With r2SCAN meta-GGA, we obtain for rhombohedral Pd$_3$PbBiS$_2$ (space group R$\bar{3}$m) a cell volume per atom of 21.2 Å^3/atom.

Calculations on orthorhombic Sr$_2$Pt$_2$Al (space group Immm) with a learned potential, harmonic, on a structure that the potential relaxed and DFT didn't yield a lowest Γ-point optical phonon frequency from a machine-learned potential (negative if imaginary) of 91 1/cm, a MLIP highest zone-center phonon frequency without the non-analytical correction of 321 1/cm, a lowest vibrational wavenumber among modes that double the unit cell (machine-learned force field, negative when imaginary) of 47 1/cm, an imaginary soft-mode frequency from an ML potential (most negative value, 0 if none) of 0 1/cm, a MLIP maximum phonon frequency of 339 1/cm and a MLIP-predicted mean phonon wavenumber of 132 1/cm.

Calculations on orthorhombic BaAlBO$_4$ (space group Pccn) (temperature: 300) with Boltzmann equation in PET-MAD, on a structure that the potential relaxed and DFT didn't yield a κ$_C$/(κ$_P$ + κ$_C$) at 300 K (phonon BTE, ML potential) of 14 %, a fraction of the scattering of heat-carrying phonons arising from four-phonon (4ph) processes at 300 K in a Boltzmann transport calculation with a machine learning interatomic potential (MLIP) of 12 % and a phonon mean free path at which the normalized cumulative κ$_L$ reaches 0.5 (BTE with an MLFF, T = 300 K) of 8.4 nm.

With DFT (PBEsol), we obtain for tetragonal TiTc$_2$Al$_2$ (space group I4/mmm) a cell volume per atom of 14.3 Å^3/atom.

With DFT-LDA, we obtain for tetragonal YCuOSe (space group P4/nmm) a net spin moment of 0.00 μ_B/atom.

Calculations on PbReO4I (space group Pmn21) with r²SCAN+rVV10 yield a mass per unit volume of 7.24 g/cc, an E$_{hull}$ (compound itself excluded from the hull) of 10 meV per atom and a cohesive energy of 4.95 eV per atom.

With r²SCAN+rVV10 with independent particles and HSE06's gap, we obtain for orthorhombic ordered AuBr$_{0.5}$Cl$_{0.5}$ (space group Pmma) (gap: HSE06, wavelength: 589, thickness: 500) a high-frequency dielectric constant ε$_∞$ in the independent-particle approximation of 5.53.

Calculations on YNiIn2 (space group Cmcm) with r2SCAN meta-GGA yield a solar absorption efficiency of a flat surface of 45 %, a −Re(ε)/Im(ε) at a wavelength of 633 nm of 0.02, a R(633 nm) of 53 %, a daylight transmittance at a film thickness of 10 nm of 27 %, a polarization contrast in reflectance at 633 nm of 12 points and an average interband ε$_2$ from 800 to 2500 nm of 27.8.

With r²SCAN+rVV10, we obtain for monoclinic LaIn$_2$I$_5$ (space group P2$_1$/m) a formation energy from the elements of -1.11 eV per atom.

With r²SCAN, averaged at 300 K, we obtain for monoclinic Ba$_{16}$Re$_6$O$_{37}$ (space group C2/m) a mean hole effective mass m$_h$* of 1.58 m0.

Calculations on orthorhombic LiCaPd (space group Pnma) (wavelength: 633, thickness: 10) with PBEsol, for the best-conducting or the mean polarisation yield a lowest plasmon resonance energy (max-conductivity or avg. polarization) of 8.79 eV.

Calculations on rhombohedral Pb$_4$AlSb$_3$O$_{13}$ (space group R3m) with r2SCAN meta-GGA yield an electron band mass of 0.29 m0.

With r²SCAN+D4, we obtain for monoclinic scandium bromide (space group C2/m) a calculated direct band gap of 3.23 eV. Experiment gives ScBr3 (R-3) an optical gap of 3.5 eV (p to d band edge, approximate, optical absorption).

With r²SCAN+rVV10, we obtain for tetragonal gold(I) chloride (space group P4$_2$/ncm) a formation energy from the elements of -0.30 eV per atom. Measurements on AuCl (I41/amd) find a formation enthalpy of -35 kJ/mol (298 K, thermochemical tables).

With r²SCAN+rVV10, we obtain for monoclinic NiSi$_2$P$_2$ (space group P2$_1$/c) a formation energy from the elements of -0.15 eV per atom.

Calculations on tetragonal Ti$_4$Cd$_9$Ga$_3$ (space group P4/mmm) with r²SCAN+rVV10 yield a formation energy from the elements of -0.17 eV per atom.

With r²SCAN with spin-orbit coupling, we obtain for monoclinic LaBi$_2$Te$_2$I$_5$ (space group Pm) a spin splitting at the top of the valence band with the r2SCAN meta-GGA of 165 meV, a r2SCAN-calculated Rashba SOC parameter α of the VB edge of 1.86 eV Å, a single-axis spin fraction at the valence band edge in r²SCAN of 58 %, an overall single-axis fraction of the VBM spin texture (r2SCAN) of 57 % and a CB-edge spin splitting Δ$_c$ from r2SCAN of 238 meV.

Calculations on hexagonal Nb$_2$GeB$_2$ (space group P$\bar{6}$m2) with r2SCAN meta-GGA yield a bulk resistivity at room temperature of 18.9 μΩ cm.

With r2SCAN meta-GGA, we obtain for hexagonal Mg$_3$Pt (space group P6$_3$/mmc) a cell volume per atom of 19.0 Å^3/atom. As measured, it has a volume of 18.87 Å³/atom (diffraction).

With r2SCAN meta-GGA, we obtain for CsLi4Cl5 (space group Amm2) a high-frequency dielectric constant of 2.48, a lowest optical phonon frequency at Γ of 46 1/cm, a highest zone-centre vibrational frequency including the LO shift of 443 1/cm and a mean polar phonon frequency of 93 1/cm.

Calculations on trigonal Li5AuN2 (space group P-3m1) with r2SCAN meta-GGA yield a pure quadrupole resonance frequency of ⁷Li of 0.307 MHz and a ⁷Li quadrupolar coupling constant of 0.615 MHz.

With r²SCAN+rVV10, we obtain for tetragonal ZnAl$_2$Te (space group P4/mmm) a mass per unit volume of 4.85 g/cc, an E$_{hull}$ (compound itself excluded from the hull) of 584 meV per atom, a cohesive energy of 2.60 eV per atom and a D(E$_F$) of 0.42 per eV per atom.

With r²SCAN with independent particles and HSE06's gap, at 589 nm, we obtain for orthorhombic RbAuS (space group Cmcm) (gap: HSE06, wavelength: 589, thickness: 500) a real part of the refractive index at 589 nm (provided the direct gap exceeds the photon energy) of 2.25 and a double refraction at 589 nm (if that is longer than the direct-gap wavelength) of 0.449.

With r²SCAN+rVV10, we obtain for rhombohedral Ba$_3$SnS$_4$ (space group R3m) a cell volume per atom of 31.4 Å^3/atom.

With r²SCAN, Reuss's bound at 300 K, we obtain for hexagonal HoPdPb (space group P$\bar{6}$2m) a r2SCAN-calculated K$_{Reuss}$ at 300 K of 88.9 GPa.

With r2SCAN meta-GGA, we obtain for triclinic Hg$_8$Sb$_3$O$_4$F$_{15}$ (space group P$\bar{1}$) a formation energy from the elements of -1.68 eV per atom.

Calculations on hexagonal BaLuPd$_2$P$_2$ (space group P6$_3$/mmc) with r2SCAN meta-GGA yield a width of the photon-energy interval showing hyperbolic behaviour of 0.53 eV, a CIELAB chroma of 5, a L* colour parameter of 71, an a* (+ red, − green) of -4, a CIELAB yellow-blue coordinate b* of 3 and a minimum plasma energy over polarizations of 0.62 eV.

With HSE06 hybrid DFT, we obtain for orthorhombic SnBrCl (space group Pnma) a calculated direct band gap of 3.75 eV.

With r2SCAN meta-GGA, we obtain for rutile tantalum dioxide a width of the transparency window above the lowest plasmon of 0.94 eV, a width of the photon-energy interval showing hyperbolic behaviour of 1.93 eV, a CIELAB chroma of 1, a L* colour parameter of 67, an a* (+ red, − green) of 0.00 and a CIELAB yellow-blue coordinate b* of 0.00.

Calculations on tetragonal IrSn$_2$ (space group I4/mmm) with r2SCAN meta-GGA yield a formation energy from the elements of -0.14 eV per atom.

With DFT (PBEsol), we obtain for tetragonal SrSnAs (space group P4/nmm) a line resistivity at 8 nm linewidth and 300 K (square cross-section) of 59.6 μΩ cm.

With HSE06 hybrid DFT, we obtain for orthorhombic MgBeCl$_4$ (space group Cmcm) a cell volume per atom of 21.3 Å^3/atom.